Simulation summary

compound; symmetry; functional; D_calc [g/cc]; average nearest-neighbor distance ⟨dNN⟩ [Å]; length of lattice vector a [Å]; average nearest-neighbor distance at the 12-coordinate Co site [Å]; lab value
Co; Fm-3m; PBE; 8.911; 2.495; 3.528; 2.495; density 8.7 g/cm³ (α, fcc, high-temperature phase), a = 3.54 Å